Calculated properties

We ran GLLB-SC on monoclinic Mg2CdZnSe2S2 [#8] (4/4 SL) and found that its orientationally averaged effective hole mass (harmonic average) is 0.672 m0. When hexagonal Ti2TaAlC2 [#194] is calculated with PET-OMat-S (machine-learned potential), the cell volume per atom is 13.1 A^3/atom. We ran MS2 on tetragonal Li2InAs [#123] (remark: doubtful: it includes the strain energy of another functional's geometry) and found that its enthalpy of formation is -0.36 eV/atom. We ran WC on rhombohedral Sc2GaAlO6 [#146] and found that its cell volume per atom is 10.3 A^3/atom. We ran rSCAN on a two-dimensional structure of NiBr2 (double layer, interlayer rotation 180°, Br over a subsurface Br site) and found that its maximum atom-resolved spin moment is 1.534 Bohr magnetons. When hexagonal Y2MnNiO6 [#187] (1/1 SL) is calculated with LDA (remark: doubtful: the k-mesh, or the interpolation on it, may be too coarse), the average DOS within approximately ±0.4 eV of the Fermi level is 0.273 states/eV per atom and the spin polarisation of the electronic states near the Fermi level is 18.08 %. We ran HSE06 on a two-dimensional structure of WSTe (bilayer, 0° twist, S atop W) (remark: doubtful) and found that its valence band maximum below the vacuum level is 3.42 eV. We ran PBEsol on monoclinic Zr2TaNbC2N2 [#7] (2/2 SL) and found that its calculated bandgap is 0.00 eV. When a two-dimensional structure of ordered PtS0.5Te0.5 (bilayer, 0° twist, S atop Te) is calculated with LDA (remark: doubtful), the electron work function is 4.85 eV. We ran PBE on hexagonal ScInGa2O6 [#187] (2/2 SL) and found that its enthalpy of formation is -2.21 eV/atom. When triclinic CoCuAs2P2 [#1] (4/4 SL) is calculated with PBE, the average distance d_avg from P to the 4 nearest atoms is 2.297 angstrom. When AuCu3-type ThSn3 [#221] is calculated with r²SCAN, the cell parameter a is 4.742 angstrom, the theoretical density is 9.157 g/cm3, the mean distance to the closest neighbouring atom is 3.353 angstrom and the average distance d_avg from Sn to the 12 nearest atoms is 3.353 angstrom. In the lab, it shows a = 4.721 Å (diffraction) and a density of 9.3 g/cm³ (L12, 298 K, X-ray powder diffraction). When A-type Y2O3 is calculated with r²SCAN, the cell volume per atom is 13.5 A^3/atom. As measured, Y2O3 (Ia-3) has a volume of 14.81 Å³/atom (diffraction). When hexagonal HfTiZr2N4 [#187] (3/3 SL) is calculated with PBE, the enthalpy of formation is -1.65 eV/atom. We ran PET-OMAD-S+D3(BJ) (machine-learned potential) on a two-dimensional structure of MoSe2 (2L, parallel orientation, Se eclipsing Se) and found that its interlayer binding energy Eb of the two sheets is 0.578 J/m². When a two-dimensional structure of GeSe (2L, parallel orientation, Ge eclipsing Ge) is calculated with rev-vdW-DF2 (remark: doubtful), the E_vac − E_CBM is 4.75 eV. When monoclinic Ga2ScAlAs4 [#7] (2/2 SL) is calculated with PBE, the average electron effective mass is 0.07 m0. We ran PET-OMat-S (machine-learned potential) on TaWN [P3m1] (3 + 3 superlattice) and found that its bulk elastic modulus is 282 GPa. When trigonal HfZrSO [#156] (1/1 SL) is calculated with PBEsol, the theoretical density is 9.212 g/cm3, the mean distance to the closest neighbouring atom is 2.414 angstrom, the cell parameter a is 3.180 angstrom, the c-axis length is 6.540 angstrom, the average distance d_avg from Zr to the 6 nearest atoms is 2.476 angstrom and the average distance d_avg from Hf to the 6 nearest atoms is 2.444 angstrom. When trigonal ordered AlSb0.25As0.75 [#156] is calculated with r²SCAN, the enthalpy of formation is -0.50 eV/atom. We ran MACE-MPA-0 (machine-learned potential) on monoclinic MnFeCoNi2 [#6] (1/1 SL) and found that its cell volume per atom is 11.4 A^3/atom. We ran GW (G0W0@PBE) on Zr2S3Te [C2] and found that its calculated bandgap is 2.41 eV. When rhombohedral CoIr [#166] (1/1 SL) is calculated with PBE (remark: not the ground state), the ⟨ρλ⟩ (orientational average) is 4.311 10⁻¹⁶ Ω m², the in-plane ρ0 × λ (⊥ c) is 4.209 10⁻¹⁶ Ω m² and the ρ0λ along c is 4.531 10⁻¹⁶ Ω m². When calcite-type InBO3 is calculated with PBEsol, the theoretical density is 5.484 g/cm3, the mean distance to the closest neighbouring atom is 1.540 angstrom, the cell parameter a is 4.856 angstrom, the c-axis length is 15.45 angstrom and the average distance d_avg from In to the 6 nearest atoms is 2.171 angstrom. Measurements on it find a = 4.823, c = 15.456 Å (calcite type). We ran LDA on monoclinic Pb3CdTe2Se2 [#11] (2/2 SL) (remark: doubtful: the gap is so narrow that the bands may be inverted) and found that its orientationally averaged effective hole mass (harmonic average) is 0.188 m0. When a two-dimensional structure of Sb2SeTe2 (2L, parallel orientation, Te eclipsing Te) is calculated with LDA (remark: doubtful), the E_vac − E_CBM is 4.96 eV. We ran MACE-MPA-0 (machine-learned potential) on rhombohedral Nb2CO [#166] and found that its cell volume per atom is 11.6 A^3/atom. We ran r²SCAN on hexagonal KSnSb [#186] and found that its cell volume per atom is 36.8 A^3/atom. In experiments on KSnSb (P63mc), the volume is 35.89 Å³/atom (diffraction). We ran PBEsol on orthorhombic Cs2AgAuO2 [#38] (2/2 SL) and found that its cell volume per atom is 29.3 A^3/atom. We ran SevenNet-0 (machine-learned potential) on tetragonal BaPbSn2O6 [#123] and found that its enthalpy of formation is -1.81 eV/atom. When ZrTiNb2Si4 [Pmmn] (2 + 2 superlattice) is calculated with PET-MAD-S 1.6 (machine-learned potential), the enthalpy of formation is -0.41 eV/atom. When tetragonal LiSbS2 [#123] is calculated with PBE, the calculated bandgap is 0.00 eV.